Computed values

Mo2Se3Te (space group P2/m), sheet, 3 layers by HSE06+D3 → theoretical E<sub>g</sub>^dir 1.658 eV [expt.: Mo2Se3Te (alloy, P63/mmc): optical gap = 1.42 eV (1 layer, photoluminescence peak)]
BiLaO3 (space group R3c) by HSE06 → theoretical E<sub>gap</sub> 4.5 eV
Pt<sub>5</sub>Rh<sub>3</sub> (space group I4/mmm) by PET-OMAD-S (machine-learned potential) → formation energy per atom 0.0 eV atom⁻¹
Co20Al3B6 (space group Fm-3m) by OFR2 → electronic DOS in a window of about ±0.4 eV centered on the Fermi energy 0.963 states/eV per atom, degree of spin polarisation around E<sub>F</sub> -43.26 %, maximum spin magnetic moment on a single atom 1.221 μ_B [expt.: ordered moment = 0.6 μB (for Co, thermomagnetic measurement)]
MoTa<sub>2</sub>ZrSi<sub>2</sub> (space group Fmm2) by BLYP → theoretical E<sub>gap</sub> 0.0 eV
BiCu<sub>2</sub>Ba<sub>2</sub>S<sub>5</sub>(010) slab (space group C2/m), 4.0 Å thick layer by r2SCAN+D3(BJ)-ATM → electronic DOS in a window of about ±0.2 eV centered on the Fermi energy 0.497 states/eV per atom
Ti<sub>2</sub>HfMg<sub>3</sub>N<sub>6</sub>(010) slab (space group C2/m), 9.2 Å thick layer by optB88-vdW → EA 3.3 eV
Ga<sub>5</sub>InP<sub>2</sub>As<sub>4</sub> (space group Cm), neutral point defect V<sub>As</sub> (site 4 of 4), relative to the pure elements, supercell of 36 atoms by HSE06 (remark: doubtful: it includes the strain energy of another functional's geometry) → energy of formation 3.8 eV
SnSi<sub>5</sub>C<sub>2</sub>Ge<sub>4</sub> (space group P3m1) by r2SCAN → lattice constant a 3.718 Å, c 18.47 Å
Ga<sub>3</sub>FeSc<sub>4</sub> (space group P4/mmm) by PBEsol (remark: without LO-TO splitting) → highest-frequency Γ mode without LO–TO splitting 313 cm-1
SnAl<sub>5</sub>Sr<sub>2</sub>Ba<sub>3</sub> (space group P-6m2), neutral point defect Ba<sub>Sr</sub>, supercell size: 33 atoms by r2SCAN → average nearest-neighbor outward relaxation at the defect site 0.015 Å, maximum host-atom displacement Δr<sub>max</sub> 0.143 Å
ZnNiPt<sub>2</sub>(100) slab (space group I4/mmm), 5.8 Å thick layer by HSE06 → electronic DOS in a window of about ±0.2 eV centered on the Fermi energy 0.298 states/eV per atom, degree of spin polarisation around E<sub>F</sub> -20.32 %, maximum spin magnetic moment on a single atom 1.533 μ_B
chalcopyrite copper gallium telluride (space group I-42d) by WC (remark: doubtful: it includes the strain energy of another functional's geometry) → formation energy per atom -0.3 eV atom⁻¹ [expt.: formation enthalpy = -168.2 kJ/mol]
Hf<sub>4</sub>S<sub>3</sub>Se<sub>3</sub>Te<sub>2</sub> (space group P3m1), neutral point defect V<sub>Hf</sub> (site 1 of 4), relative to the pure elements, supercell of 36 atoms by PET-MAD-S 1.6 (machine-learned potential) (remark: doubtful: it includes the strain energy of another functional's geometry) → energy of formation 8.3 eV
AlGa<sub>5</sub>N<sub>4</sub>P<sub>2</sub> (space group R3), point defect Fe<sub>Ga</sub> (next to 4 N), sublattice concentration 1/10 by r2SCAN → theoretical widest DOS gap near the Fermi level E<sub>F</sub> 0.544 eV, theoretical gap between the highest occupied and lowest unoccupied levels 0.544 eV
SrCaZr2N4 (space group Imma) by MACE-MPA-0 (machine-learned potential) → formation energy per atom -1.2 eV atom⁻¹